Computed values

Crystal  Symmetry  Case  experiment  Method  Remark  Result
Pb1 Sn1 Te2  P4/mmm  (110) surface, film 9.5 angstroms in thickness  -  LAK  -  ionisation energy 3.99 eV
N1 Sr2  R-3m  (11-20) surface, film 7.7 angstroms in thickness  -  PBE  -  specific surface energy 0.51 J/m^2
Br1 H1 Sr1  P4/nmm  -  volume = 21.99 Å³/atom (diffraction)  WC  -  atomic volume 21.0 A^3/atom
Mg1 O2 Zn1  R-3m  (11-20) surface, film 9.1 angstroms in thickness  -  PBE  -  specific surface energy 1.67 J/m^2
In3AlO6  R3  -  -  r2SCAN+rVV10  -  atomic volume 11.4 A^3/atom
Al2 Ga1 In1 P4  R3m  Cd atom occupying an Al lattice site (Cd_{Al}) (site 1 of 2), sublattice concentration 1/8  -  PBEsol  doubtful  net spin magnetic moment per cell 0.293 μ_B; largest local spin magnetic moment μ_spin 0.025 μ_B
Sn4S6TeSe  R3m  -  -  PET-OMAD-S (machine-learned potential)  -  bulk elastic modulus 37 GPa
Mo1 Si2 Ti1  Pmn2_1  (100) surface, film 3.9 angstroms in thickness  -  WC  doubtful: it includes the strain energy of another functional's geometry  specific surface energy 2.24 J/m^2
Mo1 Ta1 Zr1  Cmmm  -  -  RPBE  -  DOS within ~0.2 eV of EF 1.156 states/eV per atom
S1 Se7 W4  R3m  2D slab, thickness of 2 layers  -  LDA  doubtful  ionisation energy 5.15 eV
Na4 O8 S1 Se1  F222  -  -  LDA  doubtful  hole eff. mass (directional harmonic avg.) 4.123 m_0
Al3 Ga4 N8 Sc1  Pm  neutral vacant Al site (Vac_{Al}) (site 3 of 3), periodic cell with 32 atoms  -  r2SCAN  -  net spin magnetic moment per cell 3.001 μ_B; largest local spin magnetic moment μ_spin 0.559 μ_B
C3 Nb1 Ta1 Ti1  I4mm  -  -  PBE  -  enthalpy of formation -0.76 eV per atom
Al2 Cu1 Ni1  P4/mmm  (110) surface, film 8.3 angstroms in thickness  -  PBE  -  electron work function 4.70 eV
Ru2 Si2 Y1  I4/mmm  neutral vacant Si site (Vac_{Si}), 25-atom supercell, elemental reference states  -  PET-MAD-S 1.6 (machine-learned potential)  -  energy of formation 4.59 eV
CrAlO2Cl2  Pmm2  sheet, 2 layers  -  rev-vdW-DF2  doubtful  electron affinity 5.12 eV